DFT results

crystal & symmetry & case & theory & remark & highest zone-center phonon [cm⁻¹] & lab value \\
\hline
BaPbCdO2Br2 & Cm & - & r²SCAN & without LO-TO splitting & 504 & - \\
PbTe & P6_3/mmc & -0.8% uniaxial deformation along [11-20] & GFN1-xTB (tight binding) & without LO-TO splitting & 163 & unstrained PbTe (Fm-3m): highest zone-centre phonon 31.7 cm⁻¹ (a transverse optical mode, at 300 K) \\
BaMnGe & P4/nmm & under biaxial strain of -2% in the (100) plane & PET-OMat-S (machine-learned potential) & without LO-TO splitting & 249 & - \\
Hg2Zn2Se3Te & Cm & - & r²SCAN & without LO-TO splitting & 210 & - \\
Ga2SbSe & P4/mmm & - & LDA & without LO-TO splitting & 197 & - \\
LiTiTe2 & P-3m1 & - & HSE & without LO-TO splitting & 286 & - \\
Al2SiTe & I-42d & - & HSE & without LO-TO splitting & 475 & - \\
MgAg2SnSe4 & P-42m & +3% uniaxial deformation along [001], cell otherwise fixed & r²SCAN & without LO-TO splitting & 279 & - \\
TaSeS & P2/m & - & r2SCAN+rVV10 & without LO-TO splitting & 354 & - \\
Ga2O3 & R-3 & - & r²SCAN & without LO-TO splitting & 691 & Ga2O3 (beta, monoclinic, C2/m): highest zone-centre phonon 767.3 cm⁻¹ (293 K, polarized micro-Raman) \\
ordered Al0.5In0.5N & P-4m2 & +2% uniaxial deformation along [100] & GGA-PBEsol & without LO-TO splitting & 622 & - \\
BeCdO2 & Pmn21 & - & N12 & without LO-TO splitting & 842 & - \\
NbSi4C2Ge3 & Imm2 & - & GGA-PBEsol & without LO-TO splitting & 781 & - \\
NaBaSF & P4/nmm & +3.6% uniaxial deformation along [001], cell otherwise fixed & GGA-PBEsol & without LO-TO splitting & 309 & - \\
Ag2Zn & I4/mmm & - & HSE12s & without LO-TO splitting & 154 & - \\
BAl3P3As & Pmm2 & - & PET-OMAD-S (machine-learned potential) & without LO-TO splitting & 619 & - \\